First-principles data

Formula  Space group  System  Functional  Remark  net spin moment [μB per atom]  lab value
Ti3Mn3Sn2  P-6m2  +1% uniaxial deformation along [0001]  GGA-PBEsol  doubtful  0.69  -
CrRh6B3  Cm  -  GGA-PBE  -  0.00  -
Na5VF9  Pmc21  -  PBE+U  -  0.07  -
FeOCl  P2/c  -1% uniaxial strain along [100]  HSE03  -  0.00  -
LiFePO4  Fdd2  ferromagnetic (001) planes stacked antiferromagnetically  HSEsol  -  0.00  LiFePO4 (orthorhombic olivine, Pnma): saturation moment per atom = 0.6286 μB (single crystal, in a saturating field, 5 K, pulsed-field magnetization)
KCr3O8  C2/m  -2% uniaxial deformation along [001]  GGA-PBE  -  0.25  -
Sr2RuNbO6  P4/mbm  -  HSE  -  0.11  -
CoNi2Fe2  R3m  -  r²SCAN  -  1.76  -